DFT-r2SCAN predicts that SrAuSi3 [I4mm, no. 107] has a net magnetic moment μ of 0.0 μB per atom.
DFT-HSE06 predicts that Tl2HfO2F2 [Cmmm] has a net magnetic moment μ of 0.0 μB per atom.
r2SCAN+U predicts that CrZrOF5 [P1, no. 1] has a volume per atom of 15 Å³ per atom.
DFT-r2SCAN gives GdTi2Ni3Sn3 [P3m1] a G of 56 GPa and an elastic modulus of 143 GPa.
DFT-HSE06 gives Ag2BaGeSe4 [I222, no. 23] a theoretical direct gap Eg^dir of 0.92 eV. In the lab, it shows a band gap of 1.57 eV (298 K, diffuse reflectance).
DFT-r2SCAN gives Mg2Zr2C [P-3m1, no. 164] an E_form of -0.5 eV per atom.
DFT-PBE gives rubidium copper trichloride [Pbcn, no. 60] a volume per atom of 29 Å³ per atom. In the lab, RbCuCl3 (Pbcn) shows a volume of 25.63 Å³/atom (diffraction).
r2SCAN+rVV10 predicts that NaPrSe2 [R-3m] has a density of 4.89 g/cc and a signed distance to the hull of all other phases (positive above) of -63 meV atom⁻¹.
DFT-r2SCAN predicts that Li2AlBO4 [I-4] has an E_form of -2.7 eV per atom.
a study of an altermagnet's splitting in HSE06 (with r2SCAN's k-mesh correction) gives Rb2ZnMn2S4 [P42/nnm, no. 134] an average altermagnetic splitting ⟨ΔE⟩ from HSE06 of 0.091 eV.
r2SCAN+rVV10 predicts that Tl5Se2Cl [I4/mcm, no. 140] has a density of 8.66 g/cc, a signed distance to the hull of all other phases (positive above) of 5 meV atom⁻¹ and a cohesion energy of 2.94 eV per atom.
DFT-r2SCAN gives Y2Co3In [P63/mmc] (no spin) a volume per atom of 17 Å³ per atom.
DFT-r2SCAN predicts that Ba3Pb3V4O16 [R3, no. 146] has an E_form of -2.6 eV per atom.
DFT-r2SCAN predicts that KNaMnO2 [Cccm, no. 66] has a density of 3.25 g/cc, a signed distance to the hull of all other phases (positive above) of 33 meV atom⁻¹ and a cohesion energy of 3.80 eV per atom.
DFT-PBE gives auric oxide [Fdd2, no. 43] a density of 10.54 g/cc and a cohesion energy of 3.16 eV per atom. In experiments on it, the density is 10.61 g/cm³.
DFT-r2SCAN gives RaCaSn [Pnma] an E_form of -0.7 eV per atom.
r2SCAN+U predicts that RbCr(C2O4)2·2H2O [C2/m] has a density of 2.37 g/cc and a signed distance to the hull of all other phases (positive above) of 46 meV atom⁻¹.
DFT-HSE06 gives copper diphosphide [Pca21, no. 29] a theoretical energy band gap of 1.5 eV. As measured, CuP2 (P21/c) has a band gap of 1.55 eV (optical absorption edge at room temperature).
DFT-r2SCAN predicts that BaFeSi2O6 [I4/mmm] has an E_form of -2.8 eV per atom.
DFT-HSE06 gives ThOsO4F4 [F-43m] a theoretical energy band gap of 3.8 eV.
DFT-PBE gives ErPtIn [P-62m, no. 189] an E_form of -1.0 eV per atom.
DFT-HSE06 gives CsSn2BS6 [P1] a theoretical direct gap Eg^dir of 3.06 eV.
PBE+D3 predicts that tetrafluorosilane [I-43m, no. 217] has an E_form of -3.1 eV per atom.
DFT-r2SCAN gives CrRe3Co2B3 [Amm2, no. 38] (spin polarisation off) an E_form of -0.1 eV per atom.